{"compound": "rock-salt BaTe", "space_group": "Fm-3m, #225", "system": "(110) surface plane, d_slab = 14.7 Å", "method": "GGA-PBEsol", "mean distance to the nearest neighbour [Å]": 3.390, "distance between the film's outermost nuclei [Å]": 12.25, "shortest distance between two atoms [Å]": 3.342}
{"compound": "γ-GaSe", "system": "free-standing 2D crystal, 4L", "measured": "GaSe (phase not stated): electron affinity 3.35 eV", "method": "PBE+D3(BJ)", "remark": "doubtful", "electron affinity [eV]": 4.13}
{"compound": "orthorhombic W2Mo", "space_group": "Fmmm, #69", "system": "(001) surface plane, d_slab = 20.2 Å", "method": "GGA-PBE", "work function [eV]": 4.77}
{"compound": "In2TeSe", "space_group": "P63mc", "method": "HSE06@PBE", "theoretical smallest direct gap [eV]": 0.675}
{"compound": "orthorhombic Si3GeSn2", "space_group": "Imm2, #44", "system": "(100) surface plane, H-passivated thin film, t = 4.1 Å", "method": "PET-OMat-S (machine-learned potential)", "surface energy relative to the bulk and H2 molecules [J/m²]": 0.140}
{"compound": "Ni4GeSi3", "space_group": "Pm", "system": "As substituting for Si (site 1 of 3), 1 in 12", "method": "MACE-MPA-0 (machine-learned potential)", "substitution energy [eV]": 0.49}
{"compound": "hexagonal Al2CO", "space_group": "P-6m2, #187", "system": "(11-20) surface plane, d_slab = 5.2 Å", "method": "GGA-PBE", "electron affinity [eV]": 3.09}
{"compound": "rhombohedral CoAl", "space_group": "R-3m, #166", "system": "neutral vacant Al site, 32-atom supercell, Al-rich conditions", "method": "GGA-PBEsol", "defect formation energy [eV]": 1.99}
{"compound": "trigonal In5GaP6", "space_group": "P3m1, #156", "method": "GGA-PBE", "lattice constant a [Å]": 4.163, "lattice constant c [Å]": 20.40}
{"compound": "hexagonal TaN", "space_group": "P6_3/mmc, #194", "system": "(10-10) surface plane, d_slab = 5.1 Å", "method": "GGA-PBEsol", "mean distance to the nearest neighbour [Å]": 2.107, "distance between the film's outermost nuclei [Å]": 3.640, "shortest distance between two atoms [Å]": 2.094}
{"compound": "4H-SiC", "space_group": "P6_3mc, #186", "system": "B substituting for Si (site 2 of 2), 1/16 substitution", "method": "GGA-PBEsol", "lattice constant a [Å]": 3.055, "lattice constant c [Å]": 10.04, "mean distance from the doped site to its 4 nearest neighbours [Å]": 1.753, "change in volume per atom [%]": -2.036}
{"compound": "B3N2P", "space_group": "Cm", "method": "HSE06@PBE", "theoretical widest gap near the Fermi level [eV]": 2.006, "theoretical gap between filled and empty levels [eV]": 2.006}
{"compound": "FeB-type HfSi", "space_group": "Pnma", "measured": "volume 16.97 Å³/atom (diffraction)", "method": "PET-OMAD-S (machine-learned potential)", "volume [Å³ per atom]": 16.7}
{"compound": "orthorhombic CrGeTe2", "space_group": "Pnnm, #58", "method": "PET-OMat-S (machine-learned potential)", "energy of formation [eV per atom]": 0.00}
{"compound": "RuCuAl2", "space_group": "P4/mmm", "system": "(110) surface, 4.3 Å film", "method": "DFT-LDA", "density of states within about 0.2 eV of the Fermi level [states/eV per atom]": 0.624}
{"compound": "orthorhombic Ti2NbVSi8", "space_group": "C222, #21", "method": "PET-OMAD-S (machine-learned potential)", "bulk modulus [GPa]": 151}
{"compound": "SnPtS2Se2", "space_group": "C2/m", "system": "sheet, 2 layers", "method": "HSE06@PBE", "theoretical band gap [eV]": 1.16}
{"compound": "monoclinic InAl6P7", "space_group": "Cm, #8", "system": "neutral vacant Al site (site 3 of 6), supercell size: 42 atoms", "method": "GGA-PBEsol", "remark": "doubtful", "net spin moment of the cell [μB]": 0.996}
{"compound": "triclinic SnSi2Ge3", "space_group": "P1, #1", "system": "Al substituting for Sn (site 2 of 2), 1/4 substitution", "method": "optB88-vdW", "remark": "doubtful: it includes the strain energy of another functional's geometry", "substitution energy [eV]": -0.47}
{"compound": "monoclinic HfSn3S4Se4", "space_group": "Pm, #6", "method": "PBE+D3(BJ)", "mean spacing of the layers [Å]": 5.948}
{"compound": "hexagonal TiS", "space_group": "P6_3/mmc, #194", "system": "(10-10) surface plane, d_slab = 5.6 Å", "method": "GGA-PBE", "mean distance to the nearest neighbour [Å]": 2.425, "distance between the film's outermost nuclei [Å]": 4.730, "shortest distance between two atoms [Å]": 2.408}
{"compound": "tetragonal Tl2In2IClBr2", "space_group": "P4mm, #99", "method": "DFT-LDA", "theoretical band gap [eV]": 1.40}
{"compound": "CsCl-type FeRh", "system": "(110) surface plane, d_slab = 6.3 Å", "method": "PW91", "remark": "doubtful: it includes the strain energy of another functional's geometry", "surface energy [J/m²]": 1.86}
{"compound": "trigonal ordered Sn0.5Si0.5C", "space_group": "P3m1, #156", "system": "neutral vacant Si site (site 1 of 3), supercell size: 36 atoms", "method": "HSE", "remark": "doubtful: the moment doesn't fit the electron count, so bands are partly filled on this k-mesh", "theoretical widest gap near the Fermi level [eV]": 0.308, "theoretical gap between filled and empty levels [eV]": 0.000, "net spin moment of the cell [μB]": 2.412, "largest spin moment on one atom [μB]": 0.387}